- C5Ti3VW (R3m), neutral vacant vanadium site, 40-atom cell, from the pure elements: DFT (PBEsol) formation energy 5.1 eV
- BiIO2Ra (Cmcm), Te dopant on an I site, 1 in 8: HSE06 hybrid DFT lattice constant a 6.191 Å, lattice constant b 14.99 Å, lattice constant c 5.854 Å, mean distance from the doped site to its 21 nearest neighbours 4.172 Å, change in volume per atom 0.399 %
- stannous sulfide (SnS) (I4/m), (100) surface, 11.1 Å film: WC ionization energy 5.1 eV; vs experimental value: SnS (Pnma): ionisation energy 4.71 eV (single crystal, (100) face, XPS valence band edge and secondary electron cutoff)
- Co2CuF8Sr (Cmmm): r2SCAN+rVV10 volume 13 Å³ per atom
- MoRu2Si3Zr3(010) surface (Amm2), 17.7 Å film: DFT (PBEsol) density of states within about 0.2 eV of the Fermi level 0.535 states/eV per atom
- F4Ge2O (Cc), neutral vacant F site (site 4 of 4), 28-atom cell: r2SCAN+rVV10 mean outward shift of the defect site's first shell of neighbours -0.782 Å, largest shift of a host atom 1.714 Å
- Y3IrPdAgIn3 (P3), neutral Ir interstitial, 27-atom cell: HSE06 hybrid DFT density of states within about 0.4 eV of the Fermi level 0.423 states/eV per atom
- Hf2ZrN (Pnna): optB88-vdW density of states within about 0.4 eV of the Fermi level 0.650 states/eV per atom
- Hf3N6Sc2Y (C2/m), neutral vacant Sc site, 36-atom cell, from the pure elements: MACE-MPA-0 (machine-learned potential) formation energy 3.0 eV
- AsMn2PPt10 (I4/mmm): HSE06 hybrid DFT (remark: doubtful: it includes the strain energy of another functional's geometry) energy of mixing from MnPt5P and MnPt5As in the P4/mmm structure 5.106 meV/atom
- Hg2Se4TeZn3 (Cm): revPBE0 calculated band gap 1.3 eV
- Mo2RhV3(101) surface (P4/mmm), 11.5 Å film: HSE06 hybrid DFT (remark: doubtful: it includes the strain energy of another functional's geometry) surface energy 3.0 J/m²
- Sc2Cu2In (P4/mbm), (100) surface, 14.3 Å film: SCAN+rVV10 (remark: doubtful: it includes the strain energy of another functional's geometry) surface energy 1.8 J/m²
- Fe3LaO9Sr2 (P-3m1), neutral vacant Fe site (site 1 of 2), 45-atom cell: r2SCAN meta-GGA mean outward shift of the defect site's first shell of neighbours 0.174 Å, largest shift of a host atom 0.175 Å
- Ba2MoO4 (I4/mmm), (001) surface, 6.7 Å film: DFT-LDA density of states within about 0.2 eV of the Fermi level 0.548 states/eV per atom
- NbPtSi(001) surface (Pnma), 7.4 Å film: HSE06 hybrid DFT calculated band gap 0.0 eV
- AuBaLaTe3 (Cmcm): r2SCAN meta-GGA lattice constant a 4.588 Å, lattice constant b 15.18 Å, lattice constant c 11.87 Å
- Nb3W4 (R-3m): r2SCAN meta-GGA density of states within about 0.2 eV of the Fermi level 0.547 states/eV per atom
- TbAl2Si2 (P-3m1), (11-20) surface, 4.2 Å film: DFT (PBEsol) density of states within about 0.2 eV of the Fermi level 1.782 states/eV per atom, spin polarisation near the Fermi level -78.14 %, largest spin moment on one atom 5.784 μB
- As4Ga3In2Sb (I-4m2): DFT (PBEsol) (remark: without LO-TO splitting) highest zone-center phonon 251 cm⁻¹
- Nb6Zn7 (R-3m), Ta dopant on a Nb site (15-fold site), 1 in 24: SOGGA density of states within about 0.4 eV of the Fermi level 0.672 states/eV per atom
- AlRu3Ta4 (P4/mmm): HSEsol density of states within about 0.2 eV of the Fermi level 0.687 states/eV per atom
- PtSSe (Cm), sheet, 2 layers: HSE06+D3 cleavage energy 0.4 J/m²
- Bi3Ca4O14Sb (C2/m): HSE06 hybrid DFT volume 14 Å³ per atom